Comparing methods with experiment: volume

NiCl2·4H2O (P21/c). In the lab it is 10.10 Å³/atom (295 K, diffraction). Calculations give 9.54 Å³/atom with r2SCAN+U+rVV10.

GaSbCl6 (P21/c). Measurements give 29.48 Å³/atom (diffraction). Calculations give 28.14 Å³/atom with r2SCAN+rVV10 and 28.16 Å³/atom with HSE06+D3.

Ba3La2(CO3)5F2 (C2/m). Measurements give 13.46 Å³/atom (diffraction). Calculations give 13.44 Å³/atom with r2SCAN meta-GGA.

Mg3NF3 (Pm-3m). Experiment gives 10.71 Å³/atom (diffraction). Calculations give 10.26 Å³/atom with DFT-LDA, 10.67 Å³/atom with HSE06 hybrid DFT and 11.06 Å³/atom with DFT (PBE).

hexagonal Cs2NaFeF6. Experiment gives 17.39 Å³/atom (diffraction). Calculations give 17.17 Å³/atom with r2SCAN meta-GGA and 17.2 Å³/atom with r2SCAN+U.

LiC5O4NH8 (P1). Experiment gives 8.31 Å³/atom (143 K, diffraction). Calculations give 8.04 Å³/atom with r2SCAN+rVV10 and 8.12 Å³/atom with r2SCAN+D4.

AuGa (Pnma). In the lab it is 17.14 Å³/atom (diffraction). Calculations give 16.88 Å³/atom with DFT-LDA, 18.53 Å³/atom with DFT (PBE) and 17.38 Å³/atom with DFT (PBEsol).

cubic BaBiO3 (Fm-3m). Experiment gives 16.90 Å³/atom (diffraction). Calculations give 16.7 Å³/atom with r2SCAN meta-GGA, 17.66 Å³/atom with DFT (PBE) and 16.63 Å³/atom with DFT (PBEsol).